Computed values

Compound	Symmetry	Case	Functional	Remark	Result	experiment
Mg6Ga5N	R-3c, No. 167	Ga_Mg^×, 24-atom cell, from the pure elements	GAM	doubtful: it includes the strain energy of another functional's geometry	E_form 0.4 eV	-
SrPtSb	P-6m2	(11-20) surface, 4.5 Å film	rev-vdW-DF2	doubtful: it includes the strain energy of another functional's geometry	surface energy σ 0.8 J/m²	-
Ir3Co4	P-1	-	DFT (PBEsol)	-	speed of sound (longitudinal, polycrystalline) 5.735 km s⁻¹; polycrystalline shear wave velocity 3.307 km s⁻¹; Debye temperature from elastic constants 478.5 K	-
ZnIn2VO6	P1	-	DFT (PBEsol)	-	maximum local spin moment 0.769 Bohr magnetons	-
SrRhPF	P4/nmm	In substituting for Rh, 1 in 8	hybrid DFT (HSE06)	-	substitution energy 2.6 eV	-
Hf3Ta4NbC8	Cm, No. 8	Vac_Hf^× (site 3 of 3), 48-atom cell	DFT (PBEsol)	-	electronic DOS in a window of about ±0.4 eV centered on the Fermi energy 0.261 states/eV per atom	-
VIr8	I4/mmm	-	MACE-MPA-0 (machine-learned potential)	-	atomic volume 14 Å³/atom	-
PtGeS2Se	C2/m, No. 12	S_Ge^×, 30-atom cell, from the pure elements	rVV10	-	E_form 2.5 eV	-
TlGeVCl6	P312, No. 149	Va_Cl^×, 27-atom cell	r²SCAN+rVV10	-	net spin magnetic moment per cell 7 Bohr magnetons; maximum local spin moment 2.243 Bohr magnetons	-
Ca6ZnAl	C2/m, No. 12	-	DFT-LDA	-	electronic DOS in a window of about ±0.4 eV centered on the Fermi energy 0.907 states/eV per atom	-
MgScHfFe	P4mm, No. 99	(110) facet, 10.8 Å film	hybrid DFT (HSE06)	-	workfunction 3.7 eV	-
Nb2Te	P4/nmm, No. 129	Nb_Te^×, 24-atom cell	TASK	-	electronic DOS in a window of about ±0.4 eV centered on the Fermi energy 0.559 states/eV per atom	-
Mg2Au3Bi	P4/mmm, No. 123	-	DFT (PBEsol)	-	atomic volume 19 Å³/atom	-
Ti3Pd4Al	Pmma, No. 51	Vac_Ti^× (site 3 of 3), 32-atom cell, from the pure elements	BEEF-vdW	doubtful: it includes the strain energy of another functional's geometry	E_form 0.9 eV	-
KOsOCl4	P-1, No. 2	-	rev-vdW-DF2	doubtful: it relaxed to a cell whose proportions differ from the given one's by over 8%	magnetic moment per atom 0.1 μ_B/atom	-
Co2WSi2	I4/mmm, No. 139	(100) facet, 7.0 Å film	r²SCAN-L	-	electronic DOS in a window of about ±0.2 eV centered on the Fermi energy 0.807 states/eV per atom	-
wurtzite-stannite Cu2CdSnS4	-	Br_S (site 1 of 3), 1 in 16	hybrid DFT (HSE06)	-	substitution energy 0.8 eV	-
BiSbSe2Cl2	Pm, No. 6	-	MACE-MPA-0+D3(BJ) (machine-learned potential)	-	G_H 6.32 GPa; VRH-averaged elastic modulus E 16.69 GPa; SbSeCl–BiSeCl mixing energy (P21/m endmembers as reference) 3.067 meV per atom; ν (Hill average) 0.321	-
ScRh2Si	I4/mmm, No. 139	(100) facet, 4.1 Å film	hybrid DFT (HSE06)	-	workfunction 3.7 eV	-
SnI2O6F2	P21	neutral F vacancy (site 2 of 2), 44-atom cell, from the pure elements	r²SCAN+rVV10	-	E_form 4.7 eV	-
ordered Hg0.2Zn0.8S0.6Te0.4	Cm, No. 8	(010) facet, 8.1 Å film	DFT (PBEsol)	-	surface energy σ 0.3 J/m²	-
Ga2O3	Pbcn, No. 60	(100) facet, 3.7 Å film	GW (G0W0@r²SCAN)	-	calculated smallest valence-to-conduction band gap at the same k-point 4.737 eV	bulk Ga2O3 (β, C2/m): smallest direct gap 4.9 eV (ARPES)
Co4Pt6Ni2Cu3Au	P1, No. 1	-	DFT (r2SCAN)	doubtful: it includes the strain energy of another functional's geometry	Co2Pt3NiCu2–Co2Pt3NiAu2 mixing energy (C2/m endmembers as reference) 1.962 meV per atom	-
Mo2FeB2	P4/mbm, No. 127	-	DFT (r2SCAN)	-	lattice constant a 5.768 Å; c-axis lattice parameter 3.140 Å	a = 5.782, c = 3.148 Å (powder)